DFT results

compound & symmetry & case & method & result & experiment \\
\hline
Sc2O3 & R-3c & - & MACE-MPA-0 (machine-learned potential) & elastic constant C44 84.85 GPa; Poisson's ratio (Hill average) 0.282; longitudinal speed of sound in a polycrystal 8.461 km/s; transverse speed of sound in a polycrystal 4.662 km/s; elastic Debye temperature 676.5 K & Sc2O3 (Ia-3): Poisson's ratio = 0.288 (polycrystal, 99.8% dense, ultrasonic pulse-echo), longitudinal speed of sound = 8.8 km/s (at room temperature, by ultrasonic pulse-echo, on a polycrystal), transverse speed of sound = 4.8 km/s (at room temperature, by ultrasonic pulse-echo, on a polycrystal) \\
La2HfO5 & Cmcm & neutral H in an interstitial position, 48-site supercell, all Δμ = 0 relative to the elemental phases & r2SCAN meta-GGA & defect formation energy 1.56 eV & - \\
LaTiPt2Zn & I-4m2 & - & r2SCAN meta-GGA & density of states within about 0.2 eV of the Fermi level 1.012 states/eV per atom & - \\
L12 Pd3Sn & Pm-3m & Pb substituting for Sn, 1 in 8 & PET-OMat-S (machine-learned potential) & substitution energy 0.93 eV & - \\
CdInSbSe & R3m & - & DFT (PBEsol) & volume 31.5 Å³ per atom & - \\
BaMnRuP2 & I-4m2 & (100) surface, 5.8 Å film & WC & density of states within about 0.2 eV of the Fermi level 0.698 states/eV per atom; spin polarisation near the Fermi level -39.17 %; largest spin moment on one atom 3.096 μB & - \\
Pd12CuIn3 & P4/mmm & Cd-on-In substitution (site 1 of 2), site fraction 1/6 & DFT (PBEsol) & substitution energy 0.85 eV & - \\
Ge2Si & P-3m1 & Bi-on-Ge substitution (site 1 of 4), site fraction 1/24 & vdW-DF-cx & computed gap between filled and empty levels 0.000 eV & - \\
ordered GaSe0.5S0.5 & Imm2 & ultrathin sheet, number of layers: 2 & r2SCAN+D3(BJ) & electron affinity 3.67 eV & - \\
Mg3Ag2Ga9 & C2/m & Pb-on-Ag substitution, site fraction 1/4 & r2SCAN meta-GGA & density of states within about 0.4 eV of the Fermi level 0.317 states/eV per atom & - \\
HfCoSi2 & Cmcm & - & DFT (PBEsol) & density of states within about 0.2 eV of the Fermi level 0.399 states/eV per atom; shear modulus (Hill average) 61.44 GPa; Young's modulus (Hill average) 165.4 GPa; Poisson's ratio (Hill average) 0.346; longitudinal speed of sound in a polycrystal 5.501 km/s; transverse speed of sound in a polycrystal 2.666 km/s & - \\
SrLa2 & P-3m1 & (10-10) surface, 16.4 Å film & HSE12s & density of states within about 0.2 eV of the Fermi level 1.226 states/eV per atom & - \\
YU3Bi4 & Pm-3m & - & DFT (PBEsol) & density 11.20 g/cm³; mean distance to the nearest neighbour 3.120 Å; lattice constant a 6.239 Å; mean distance from U to its 6 nearest neighbours 3.120 Å; mean distance from Y to its 6 nearest neighbours 3.120 Å & - \\
GaAl2B2As5 (11-20) & R3m & slab thickness = 7.5 Å & HSE06 hybrid DFT & ionization potential 5.57 eV & - \\
Co3Ni3Si4 & Pmm2 & - & DFT-LDA & density of states within about 0.4 eV of the Fermi level 0.775 states/eV per atom; spin polarisation near the Fermi level -11.94 %; largest spin moment on one atom 0.431 μB & - \\
NbPtSi & Pnma & (010) surface, 9.5 Å film & r2SCAN meta-GGA & density of states within about 0.2 eV of the Fermi level 0.674 states/eV per atom & - \\